Computed values

Calculations on Hf1 O8 Ta1 Ti2 (Pmmm) (-0.5% biaxial strain in the (001) plane) with DFT (r2SCAN) yield a lattice constant a of 3.061 Å, a lattice constant b of 6.595 Å, a lattice constant c of 6.718 Å, a density of 7.142 g/cm³, a mean distance to the nearest neighbour of 1.992 Å and a shortest distance from Ti to its first shell of neighbours of 1.963 Å.

Calculations on Mg1 O6 Zn5 (P3m1) with DFT-PBEsol yield a lattice constant a of 3.247 Å, a lattice constant c of 15.59 Å, a density of 5.218 g/cm³, a mean distance to the nearest neighbour of 1.973 Å, a shortest distance from Mg to its first shell of neighbours of 1.961 Å and a longest distance from Mg to its first shell of neighbours of 1.983 Å.

Calculations on Cu1 Eu1 Zn4 (Cmmm) with PBE+U yield a lattice constant a of 12.08 Å, a lattice constant b of 17.57 Å and a lattice constant c of 4.243 Å.

With DFT-PBE, we obtain for Cu3 Ni3 Sn2 (Pm) (+3% biaxial strain in the (001) plane) a lattice constant a of 4.818 Å, a lattice constant b of 4.446 Å, a lattice constant c of 5.270 Å, a density of 8.886 g/cm³, a mean distance to the nearest neighbour of 2.597 Å and a shortest distance from Sn to its first shell of neighbours of 2.616 Å.

Calculations on Ga1 Ge1 H1 Sr1 (P3m1) with DFT-PBE yield a lattice constant a of 4.256 Å, a lattice constant c of 5.014 Å, a density of 4.877 g/cm³ and a mean distance to the nearest neighbour of 2.139 Å.

Calculations on Ag1 Cu5 Sn2 (Pm) with DFT (LDA) yield a lattice constant a of 4.828 Å, a lattice constant b of 4.282 Å, a lattice constant c of 5.479 Å, a density of 9.721 g/cm³, a mean distance to the nearest neighbour of 2.598 Å and a β of the conventional cell of 91.09 °.

Calculations on Al4 As2 P1 Sb1 (Pm) (-1.5% biaxial strain in the (010) plane) with DFT-PBEsol yield a lattice constant a of 6.556 Å, a lattice constant b of 4.098 Å, a lattice constant c of 6.923 Å, a density of 3.665 g/cm³, a mean distance to the nearest neighbour of 2.426 Å and a shortest distance from P to its first shell of neighbours of 2.342 Å.

Calculations on Mo1 W1 (Cmme) (+0.8% biaxial strain in the (001) plane) with DFT-PBEsol yield a lattice constant a of 3.164 Å, a lattice constant b of 4.481 Å, a lattice constant c of 8.830 Å, a density of 14.84 g/cm³, a mean distance to the nearest neighbour of 2.710 Å and a shortest distance from W to its first shell of neighbours of 2.716 Å.

With DFT-PBEsol, we obtain for Al1 As1 In5 P5 (P3m1) a lattice constant a of 4.131 Å, a lattice constant c of 20.26 Å, a density of 4.609 g/cm³, a mean distance to the nearest neighbour of 2.505 Å, a shortest distance from In to its first shell of neighbours of 2.536 Å and a longest distance from In to its first shell of neighbours of 2.620 Å.

With PBE+D3(BJ), we obtain for Mo1 O4 W1 (P-6m2) (-1% biaxial strain in the (0001) plane) a lattice constant a of 2.788 Å, a lattice constant c of 10.04 Å, a density of 8.447 g/cm³, a mean distance to the nearest neighbour of 2.030 Å, a shortest distance from Mo to its first shell of neighbours of 2.025 Å and a longest distance from Mo to its first shell of neighbours of 2.025 Å.

Calculations on Ba1 F6 Li1 V1 (P-31c) with PBE+U yield a lattice constant a of 5.378 Å and a lattice constant c of 11.21 Å.

With DFT-PBEsol, we obtain for Al2 Co8 Nb1 Ti1 (P3m1) a lattice constant a of 4.627 Å, a lattice constant c of 7.580 Å, a density of 7.872 g/cm³ and a mean distance to the nearest neighbour of 2.415 Å.

With DFT-PBE, we obtain for Co2 O1 S1 (P-4m2) (no spin) a lattice constant a of 2.932 Å, a lattice constant c of 5.613 Å, a density of 5.709 g/cm³ and a mean distance to the nearest neighbour of 1.981 Å.

With DFT-PBEsol, we obtain for Ru3Co2NiCu2 (C222) a lattice constant a of 5.082 Å, a lattice constant b of 7.282 Å, a lattice constant c of 5.083 Å, a density of 10.71 g/cm³ and a mean distance to the nearest neighbour of 2.521 Å.

Calculations on Pb2InNbO6 (Amm2) (-2% biaxial strain in the (100) plane) with DFT-PBE yield a lattice constant a of 8.275 Å, a lattice constant b of 5.899 Å, a lattice constant c of 6.041 Å, a density of 8.088 g/cm³, a mean distance to the nearest neighbour of 2.045 Å and a shortest distance from O to its first shell of neighbours of 1.856 Å.

With DFT-PBE, we obtain for Si10 V1 W4 (I4/mmm) (at 8 GPa) a lattice constant a of 3.170 Å, a lattice constant c of 38.89 Å, a density of 9.072 g/cm³, a mean distance to the nearest neighbour of 2.555 Å, a shortest distance from W to its first shell of neighbours of 2.580 Å and a longest distance from W to its first shell of neighbours of 2.638 Å.

Calculations on FeCo3 (P-6m2) with DFT-PBE yield a lattice constant a of 2.503 Å, a lattice constant c of 8.168 Å, a density of 8.718 g/cm³ and a mean distance to the nearest neighbour of 2.477 Å.

Calculations on Al1 In1 Sb2 (R3m) (at 8 GPa) with DFT-PBEsol yield a lattice constant a of 4.295 Å, a lattice constant c of 21.06 Å, a density of 5.705 g/cm³ and a mean distance to the nearest neighbour of 2.595 Å.

With DFT-PBEsol, we obtain for Cd1 S2 Te1 Zn2 (P3m1) (-0.5% biaxial strain in the (11-20) plane) a lattice constant a of 4.034 Å, a lattice constant c of 20.04 Å, a density of 5.088 g/cm³, a mean distance to the nearest neighbour of 2.424 Å, a shortest distance from Cd to its first shell of neighbours of 2.502 Å and a longest distance from Cd to its first shell of neighbours of 2.740 Å.

Calculations on Hf1 Si4 Ti3 (Pmmm) (-2.25% uniaxial strain along [001]) with DFT-PBEsol yield a lattice constant a of 3.698 Å, a lattice constant b of 4.307 Å, a lattice constant c of 7.435 Å, a density of 6.093 g/cm³, a mean distance to the nearest neighbour of 2.603 Å and a shortest distance from Si to its first shell of neighbours of 2.573 Å.

With PBE+D3(BJ), we obtain for In3GaSe4 (P3m1) a lattice constant a of 3.962 Å, a lattice constant c of 16.59 Å, a density of 5.373 g/cm³, a mean distance to the nearest neighbour of 2.615 Å, a shortest distance from In to its first shell of neighbours of 2.626 Å and a longest distance from In to its first shell of neighbours of 2.789 Å.

Calculations on Li1 P1 S4 Zn1 (I-4) with DFT-PBE yield a lattice constant a of 5.817 Å, a lattice constant c of 9.089 Å, a density of 2.500 g/cm³, a mean distance to the nearest neighbour of 2.164 Å, a shortest distance from S to its first shell of neighbours of 2.067 Å and a longest distance from S to its first shell of neighbours of 2.067 Å. In the lab, Li1 P1 S4 Zn1 (I-4) shows a = 5.738, c = 8.914 Å (diffraction).

With DFT-PBE, we obtain for Mn<sub>3</sub>PdN antiperovskite (spins ferromagnetic) a lattice constant a of 3.938 Å, a density of 7.757 g/cm³ and a mean distance to the nearest neighbour of 2.132 Å. In the lab, Mn3PdN (Pm-3m) shows a = 3.98 Å (295 K).

With DFT-PBE, we obtain for FeBiP (P21/c) a lattice constant a of 6.231 Å, a lattice constant b of 6.092 Å, a lattice constant c of 6.248 Å and a β of the conventional cell of 112.8 °.